Computed values

In3AlSb4 (space group I-42m)
functional: HSE06
computed widest band gap in the vicinity of the Fermi level: 0.780 eV
computed HOMO-LUMO gap: 0.780 eV

AsPSe₃ (space group C2/m)
functional: r2SCAN+D3(BJ)
formation energy: -0.03 eV per atom

Sc₃ZrO (space group Pm3̄m)
functional: r2SCAN
DOS within ~0.4 eV of EF: 1.265 states/eV per atom

ScAgTe₂(101̄0) slab (space group P3̄m1), 10.8 Å slab
functional: r2SCAN+D3(BJ)-ATM
computed energy band gap: 0.67 eV

HfTi₄C₅ (space group R3̄m)
functional: r2SCAN
DOS within ~0.4 eV of EF: 0.139 states/eV per atom

CaNi₄O₈ (space group R3̄m), B_O (site 1 of 2), 1 of 16 replaced
functional: PBEsol
substitutional energy: 1.61 eV

Ca3InN3 (space group Cmcm), neutral Ca vacancy (site 2 of 2), 28-atom cell, from the pure elements
functional: r2SCAN
energy of formation: 6.17 eV

ScIn2N3 (space group P-3m1)
functional: SCAN+rVV10
computed min. direct gap: 1.545 eV

SrYAgSTe₂(010) slab (space group Cmcm), 7.1 Å slab
functional: r2SCAN+D3(BJ)
electron affinity (EA): 2.44 eV

chalcopyrite AgInS₂ (space group I4̄2d), Cd_Ag, 1 of 8 replaced
functional: r2SCAN
computed widest band gap in the vicinity of the Fermi level: 0.722 eV
computed HOMO-LUMO gap: 0.000 eV
lab value: undoped AgInS2 (chalcopyrite, I-42d): band gap 1.88 eV (300 K, direct)

Mg₂Pb₅Se₇ (space group P1̄), V_Se× (site 4 of 4), 28 atoms per supercell
functional: HSE06
computed widest band gap in the vicinity of the Fermi level: 0.647 eV
computed HOMO-LUMO gap: 0.647 eV

Zr₁₂ON₃ (space group P312)
functional: MACE-MPA-0 (machine-learned potential)
V/N: 18.2 Å^3/atom

CaBi (space group P4/mmm), Cᵢ×, supercell of 32 atoms, under bismuth-rich conditions
functional: PET-OMat-S (machine-learned potential)
energy of formation: 2.62 eV

anti-B-sesquioxide-type Mg₃N₂(001) slab, 10.6 Å slab
functional: HISS
electron affinity (EA): 3.39 eV

La2Sn2O7 (space group Fd-3m), Br substituting for O (next to 4 La), 1 in 28
functional: r2SCAN+D3(BJ)-ATM
substitutional energy: 8.99 eV

GeSi₅ (space group R32)
functional: SevenNet-l3i5 (machine-learned potential)
formation energy: 0.02 eV per atom

Sr₂Rh₄Ga₃Sn (space group P4̄m2), Sn_Rh× (site 1 of 3), 30 atoms per supercell
functional: PBEsol
DOS within ~0.4 eV of EF: 0.507 states/eV per atom

InGaSSe₂ (space group R3m), free-standing 2D crystal, 3 monolayers
functional: HSE06+D3(BJ)
remark: doubtful: the run may have ended in a false, metastable or unconverged electronic or spin state
E_vac − E_VBM: 4.24 eV

Ti3Au2In (space group P4/mmm), neutral Ti-on-In antisite, 24-atom cell
functional: r2SCAN
average outward relaxation of the first-neighbor shell around the defect: -0.015 Å
maximum change in position of a host atom: 0.029 Å

PtCu (space group I4₁/amd)
functional: PBEsol
DOS within ~0.2 eV of EF: 0.858 states/eV per atom
Fermi-surface average of vF: 2.630 10⁵ m/s

MoSSe (space group R3m), free-standing 2D crystal, 2 monolayers
functional: MS1
computed energy band gap: 1.20 eV
lab value: MoSSe (Janus 1H monolayer, P3m1): optical gap 1.75 eV (monolayer, 77 K, photoluminescence)

NpIn₃ (space group Pm3̄m), Y_Np, 1 of 8 replaced
functional: PBEsol
lattice parameter a: 4.551 Å
average bond length at the dopant site (12 nearest neighbors): 3.235 Å
change in average atomic volume: 0.241 %

Bi₂OS₂ (space group C2/m)
functional: WC
V/N: 22.4 Å^3/atom

α-Ti₃AlC₂, Sb_Al, 1 of 8 replaced
functional: r2SCAN
DOS within ~0.4 eV of EF: 0.292 states/eV per atom